DFT results

With revTPSS, we obtain for TaCo<sub>2</sub> (No. 227) an electronic density of states near the Fermi level (within about 0.2 eV) of 1.516 states/eV per atom.
With LDA, we obtain for cubic NbC an electronic density of states near the Fermi level (within about 0.2 eV) of 0.370 states/eV per atom and a ⟨v<sub>F</sub>⟩ of 8.001 10⁵ m/s.
Calculations on W<sub>3</sub>Ni (No. 221) with MACE-MPA-0 (machine-learned potential) yield a compression modulus of 286 GPa.
With LAK, we obtain for PtIn<sub>2</sub> (No. 225) an electronic density of states near the Fermi level (within about 0.2 eV) of 0.379 states/eV per atom and a ⟨v<sub>F</sub>⟩ of 11.47 10⁵ m/s.
Calculations on MnGa<sub>4</sub> (No. 229) (under biaxial strain of +3.6% in the (001) plane) with PBE yield an atomic volume of 19 Å3/atom.
With MACE-MPA-0 (machine-learned potential), we obtain for CoNiPtSi6 (P3m1, #156) (remark: without LO-TO splitting) a top zone-centre optical mode of 363 cm-1.
Calculations on W<sub>3</sub>MoSe<sub>8</sub> (No. 25) (+2.4% [010] uniaxial strain) with GFN1-xTB (tight binding) yield an atomic volume of 19 Å3/atom.
With PBE+U, we obtain for Li<sub>4</sub>MnVO<sub>6</sub> (No. 15) a largest atomic spin magnetic moment of 3.100 μB.
Calculations on HfTi4Se10 (P-3m1) (+1.5% biaxial strain in the (0001) plane) with PBE+D3(BJ) yield an electronic density of states near the Fermi level (within about 0.4 eV) of 0.294 states/eV per atom, a strain-induced change in total energy of 3.730 meV per atom and an average in-plane normal stress (+ tensile, − compressive) of 1.948 GPa.
Calculations on Ru<sub>3</sub>Co (No. 65) with LDA (remark: doubtful) yield a formation enthalpy of 0.5 eV atom⁻¹.
Calculations on CaGaGeH (No. 156) with HSE06@PBE yield a computed band gap E<sub>g</sub> of 1.0 eV.
Calculations on TaSbV<sub>2</sub>O<sub>10</sub> (No. 75) (+1.6% biaxial strain parallel to (001), zero out-of-plane strain) with PBEsol yield a computed band gap E<sub>g</sub> of 1.4 eV.
Calculations on ThTc<sub>2</sub>Si<sub>2</sub> (No. 139) (+1.6% biaxial strain parallel to (001), zero out-of-plane strain) with WC+SOC yield an electronic density of states near the Fermi level (within about 0.2 eV) of 0.837 states/eV per atom.
With PBE+D3(BJ), we obtain for BiSb (No. 216) a formation enthalpy of 0.4 eV atom⁻¹.
With MACE-MPA-0 (machine-learned potential), we obtain for Li<sub>4</sub>SbVO<sub>6</sub> (No. 5) (remark: without LO-TO splitting) a top zone-centre optical mode of 584 cm-1.
Calculations on ZrSi<sub>2</sub>O<sub>6</sub> (No. 21) (under biaxial strain of +4.5% in the (001) plane) with PBE0@PBE yield a computed band gap E<sub>g</sub> of 7.3 eV.
With PET-OMat-S (machine-learned potential), we obtain for Ti2Co3Al3 (P-4m2) a stiffness matrix element C44 of 82.60 GPa and a ν (Hill average) of 0.341.
Calculations on CaHfMn<sub>4</sub>Si<sub>4</sub> (No. 12) with PBEsol yield an atomic volume of 15 Å3/atom.
With vdW-DF-cx, we obtain for Zr<sub>2</sub>SSe<sub>3</sub> (No. 164) (P-3m1 ordering, 12% unlike pairs) (remark: doubtful: it includes the strain energy of another functional's geometry) a relative energy vs. P3m1 ordering of -0.368 meV per atom.
With PBEsol, we obtain for SrSnTi2O6 (I-42m) a formation enthalpy of -2.8 eV atom⁻¹.
With PBE, we obtain for Ti<sub>5</sub>V<sub>2</sub>C<sub>2</sub>N<sub>5</sub> (No. 160) (under biaxial strain of +1.5% in the (0001) plane) an electronic density of states near the Fermi level (within about 0.4 eV) of 0.471 states/eV per atom, a strain-induced change in total energy of 7.013 meV per atom and an average in-plane normal stress (+ tensile, − compressive) of 7.964 GPa.
With HSE06@PBE, we obtain for BaBiO<sub>2</sub>Br (No. 107) a computed band gap E<sub>g</sub> of 2.9 eV.
With HSE06, we obtain for HfTi<sub>3</sub>AlN<sub>3</sub> (No. 164) (+3.6% [0001] uniaxial strain) a computed band gap E<sub>g</sub> of 0.0 eV.
With rev-vdW-DF2, we obtain for SnMoSe<sub>4</sub> (No. 187) (-3% biaxial strain parallel to (0001), zero out-of-plane strain) an electronic density of states near the Fermi level (within about 0.2 eV) of 0.413 states/eV per atom, a strain-induced change in total energy of 19.66 meV per atom and an average in-plane normal stress (+ tensile, − compressive) of -4.498 GPa.
Calculations on a sheet of CaZnCl4 (+3% biaxial strain in its plane) with r2SCAN yield an ionization potential (IP) of 8.2 eV.
With PBE, we obtain for Zr<sub>2</sub>CN (No. 123) an electronic density of states near the Fermi level (within about 0.2 eV) of 0.256 states/eV per atom and a ⟨v<sub>F</sub>⟩ of 7.936 10⁵ m/s.
With PET-OMat-S (machine-learned potential), we obtain for In<sub>4</sub>PAs<sub>2</sub>Sb (No. 160) an atomic volume of 30 Å3/atom.
With PBE, we obtain for L12 MnZn<sub>3</sub> (FM spin arrangement) an atomic volume of 14 Å3/atom. In experiments on MnZn3 (Pm-3m), the volume is 14.38 Å³/atom (diffraction).
Calculations on beta-Ta (No. 136) with PBEsol yield a lattice constant a of 10.12 Å, a lattice parameter c of 5.280 Å, a density of 16.67 g/cm³, an average distance from each atom to its closest neighbor of 2.702 Å, a shortest bond length from Ta to its first coordination sphere of 2.632 Å and a distance from tantalum to the furthest atom in its first coordination sphere of 3.330 Å. Measurements on it find a = 10.194, c = 5.313 Å (β) and a density of 16.326 g/cm³ (β).
Calculations on stannite-type Cu<sub>2</sub>MnSnS<sub>4</sub> with PBE yield an atomic volume of 21 Å3/atom.
With rev-vdW-DF2, we obtain for AlB3N4 (Pm) a shortest bond length from Al to its first coordination sphere of 1.821 Å and a distance from aluminum to the furthest atom in its first coordination sphere of 1.959 Å.
Calculations on Mo6C5 (C2/m) (+1.6% biaxial strain in the (001) plane) with PBE yield a lattice constant a of 5.450 Å, a unit cell dimension b of 9.498 Å, a lattice parameter c of 5.279 Å, a density of 8.239 g/cm³, an average distance from each atom to its closest neighbor of 2.069 Å and a shortest bond length from C to its first coordination sphere of 1.976 Å.